DFT results

LiEr3In4 (space group Im-3m, no. 229) / r2SCAN+rVV10 / shear modulus μ 26 GPa / elastic modulus (E) 68 GPa
TiV3 (space group P4/nmm, no. 129) / DFT-r2SCAN / shear modulus μ 50 GPa / elastic modulus (E) 131 GPa
Lu4AsS3 (space group I4/mmm) / r2SCAN+rVV10 / shear modulus μ 61 GPa / elastic modulus (E) 153 GPa
Ca3Nb2O8 (space group R-3m) / DFT-r2SCAN / shear modulus μ 44 GPa / elastic modulus (E) 114 GPa
Th2CI3 (space group Pbcn, no. 60) / r2SCAN+D4 / shear modulus μ 15 GPa / elastic modulus (E) 37 GPa
Y2IrO6 (space group P2_1/c, no. 14) / r2SCAN+rVV10 / shear modulus μ 46 GPa / elastic modulus (E) 118 GPa
Sc2SbTe (space group P6_3/mmc, no. 194) / DFT-r2SCAN / shear modulus μ 41 GPa / elastic modulus (E) 103 GPa
NaRu2GeN (space group Cmcm, no. 63) / DFT-r2SCAN / shear modulus μ 44 GPa / elastic modulus (E) 118 GPa
Mn2Si (space group P6_3/mmc, no. 194) / DFT-r2SCAN / shear modulus μ 82 GPa / elastic modulus (E) 209 GPa
YRhO3 (space group Pnma, no. 62) / r2SCAN+rVV10 / shear modulus μ 79 GPa / elastic modulus (E) 211 GPa
SrCu5Al7 (space group Imm2, no. 44) / DFT-r2SCAN / shear modulus μ 75 GPa / elastic modulus (E) 182 GPa
Zr3Sn (space group I-4, no. 82) / DFT-r2SCAN / shear modulus μ 38 GPa / elastic modulus (E) 102 GPa
Sc3BO6 (space group Pnma) / r2SCAN+rVV10 / shear modulus μ 87 GPa / elastic modulus (E) 225 GPa
ScGa2 (space group Cmmm) / r2SCAN+rVV10 / shear modulus μ 63 GPa / elastic modulus (E) 151 GPa
Ti3SnC2 MAX phase / DFT-r2SCAN / shear modulus μ 123 GPa / elastic modulus (E) 297 GPa [observed: Young's modulus = 245 GPa (312 MAX phase, polycrystal, 298 K, nanoindentation)]
Zr2AgCd (space group P4mm, no. 99) / DFT-r2SCAN / shear modulus μ 36 GPa / elastic modulus (E) 95 GPa
Ti8C5 (space group R-3m) / DFT-r2SCAN / shear modulus μ 123 GPa / elastic modulus (E) 300 GPa
Ba2Mg3Si4 (space group C2/m) / DFT-r2SCAN / shear modulus μ 36 GPa / elastic modulus (E) 87 GPa
Cr3C2 (space group Cmcm, no. 63) / DFT-PBEsol / shear modulus μ 159 GPa / elastic modulus (E) 412 GPa [observed: Cr3C2 (Pnma): shear modulus = 182 GPa (polycrystal, ultrasonic interferometry); Cr3C2 (orthorhombic, Pnma): Young's modulus = 370 GPa]
Ni25Si9 (space group P-3, no. 147) / DFT-r2SCAN / shear modulus μ 71 GPa / elastic modulus (E) 193 GPa
Li2PdAl (space group F-43m) / DFT-r2SCAN / shear modulus μ 33 GPa / elastic modulus (E) 85 GPa
Sn4As3 (space group R-3m) / DFT-r2SCAN / shear modulus μ 34 GPa / elastic modulus (E) 83 GPa
Mn2VSi (space group Fm-3m, no. 225) / DFT-r2SCAN / shear modulus μ 144 GPa / elastic modulus (E) 363 GPa
SrMg5In2 (space group Immm, no. 71) / r2SCAN+rVV10 / shear modulus μ 22 GPa / elastic modulus (E) 56 GPa